crystal	space group	case	functional	result	measured
Ca(BC4N4)2·3H2O	P-1	-	HSE06	calculated least direct gap 7.30 eV; calculated band gap with spin-orbit coupling 7.30 eV	-
Ca2PtAu3Ge4	P-4m2	-	r²SCAN	mean Bader charge (Ca) 1.47 e; mean Bader charge (Pt) -0.93 e; mean Bader charge (Au) -0.92 e; mean Bader charge (Ge) 0.19 e	-
SrGaN	P4/nmm	-	r²SCAN	mean Bader basin volume (Sr) 17.5 Å³; mean Bader basin volume (Ga) 20.1 Å³; mean Bader basin volume (N) 18.4 Å³	-
Cs2KCuF6	Fm-3m	-	r²SCAN	bulk over shear modulus 2.01; longitudinal sound speed 3.90 km/s; transverse sound speed 2.13 km/s; mean sound speed 2.38 km/s; Debye temperature 271 K; minimum lattice thermal conductivity 0.66 W/(m K)	-
TlPtF6	R-3	-	r²SCAN	r2SCAN gap without the coupling 1.36 eV	-
KFeS2	C2/c	-	r²SCAN	mean spins with what they induce (Fe) 4.1 μB	-
SrPd3Sn2	P6/mmm	-	r²SCAN	mean Bader basin volume (Sr) 20.0 Å³; mean Bader basin volume (Pd) 22.6 Å³; mean Bader basin volume (Sn) 20.8 Å³	-
Li6WO6	R-3	-	r2SCAN with spin–orbit coupling	valence spin splitting 0.00 meV; valence spin splitting coefficient α 0.00 eV Å; conduction spin splitting 0.00 meV; conduction spin splitting coefficient α 0.00 eV Å	-
Hg3ZrS2F6	P-3m1	-	r²SCAN	distance to the next valence band 0.08 eV	-
Fr2SnAt2Cl2	I4/mmm	-	r2SCAN+rVV10	mean electron mass 0.38 electron masses	-
NaFeCl3	P21/m	-	r2SCAN+U+rVV10	energy of formation -1.54 eV per atom	-
TiVH4	P4/mmm	-	r²SCAN	quadrupole coupling size (V) 0.730 MHz; highest NQR line (V) 0.156 MHz; field gradient Vzz (H) -0.02 ×10²¹ V/m²	-
KTmGeCl6	P312	-	r2SCAN+rVV10	energy of formation -2.03 eV per atom	-
Li2Mg2RuPdSn2	P-4m2	-	r²SCAN	resistivity times mean free path along worst axis 15.4 ×10⁻¹⁶ Ω m²	-
GaGeS	R-3m	-	r2SCAN+rVV10 shifted to the HSE06 gap	calculated onset above band gap 0.56 eV; onset of direct absorption at 10 per μm 3.02 eV; direct absorption at 589 nm 2.8 per μm; efficiency of an ideal solar cell 0.5 μm thick by direct absorption 16.0 %	-
niggliite (PtSn)	-	-	r²SCAN	energy of formation -0.61 eV per atom	formation enthalpy -117.2 kJ/mol (298 K, direct calorimetry)
Sc4SnBiN	Cmcm	-	r²SCAN	bulk modulus 86 GPa	-
YCuGa	P63/mmc	-	r²SCAN	unscreened plasma energy of free electrons 5.06 eV; least unscreened plasma energy over polarisations 4.21 eV; lowest plasmon 13.55 eV; plasmonic quality −ε1/ε2 at 633 nm 0.74; sunlight absorbed by an opaque piece 40 %; daylight through a 10 nm film 48 %	-
V2PtGe	P4/mmm	-	r²SCAN	unscreened plasma energy of free electrons 4.32 eV; least unscreened plasma energy over polarisations 2.90 eV; lowest plasmon 18.31 eV; sunlight absorbed by an opaque piece 44 %; daylight through a 10 nm film 23 %; width of hyperbolic range 0.00 eV	-
Zr2Ni2Cu2InAl	P-4m2	-	r²SCAN	energy of formation -0.45 eV per atom	-
InSiSe3	C2/m	-	r2SCAN+rVV10	electron mass within layers 0.25 m_e; electron density of states mass 0.72 m_e; effective density of conduction states at 300 K 1.5e+19 per cm³; distance to the next conduction band 0.32 eV; hole mass 0.90 m_e; hole mass within layers 0.64 m_e	-
Na5H29I2O24	P-1	-	r2SCAN with spin–orbit coupling	r2SCAN gap with the coupling 2.73 eV	-
Nd3BeCrS7	P63	-	r²SCAN	shear modulus 37.1 GPa; Young's modulus 92.6 GPa; Poisson ratio 0.25; density 4.64 g/cm³; hydrostatic bulk modulus 61.5 GPa; universal anisotropy index 0.10	-
Ca7SCl12	R-3	-	r2SCAN+rVV10 shifted to the HSE06 gap	refractive index at 589 nm (across c) 1.70; refractive index at 589 nm (along c) 1.71	-
C11H8N2OPbS	P-1	-	r2SCAN+rVV10	field gradient Vzz (Pb) -25.6 ×10²¹ V/m²; field gradient's asymmetry (Pb) 0.08; field gradient Vzz (O) 12.5 ×10²¹ V/m²; field gradient's asymmetry (O) 0.34; quadrupole coupling size (O) 7.72 MHz; highest NQR line (O) 2.27 MHz	-
AgAu2Zn	Immm	-	r²SCAN	mean Bader charge (Ag) 0.11 e; mean Bader charge (Au) -0.35 e; mean Bader charge (Zn) 0.59 e	-
Pt(SO4)2	P21/c	-	r2SCAN+rVV10	mean Bader charge (Pt) 1.50 e; mean Bader charge (S) 3.98 e; mean Bader charge (O) -1.18 e	-
CsRbBi	R3m	-	r2SCAN+rVV10	energy above hull 23 meV/atom; cohesive energy 1.89 eV/atom; density 4.76 g/cm³; formation energy with spin-orbit coupling -0.507 eV/atom	-
LaY2ScO	P4/mmm	-	r²SCAN	resistivity times mean free path along worst axis 29.2 ×10⁻¹⁶ Ω m²	-
MgMnAs2O7	P21/c	-	r2SCAN+U	mean Bader basin volume (Mg) 4.9 Å³; mean Bader basin volume (Mn) 10.8 Å³; mean Bader basin volume (As) 7.3 Å³; mean Bader basin volume (O) 14.9 Å³	-
Yb4As2O	I4/mmm	-	r²SCAN	mean Bader basin volume (Yb) 17.0 Å³; mean Bader basin volume (As) 36.7 Å³; mean Bader basin volume (O) 12.2 Å³	-
Os2O5	C2/c	Os-189 Moessbauer spectrometry	r²SCAN	isomer shift against a source of ¹⁸⁹Ir (Os) 0.06 mm/s	-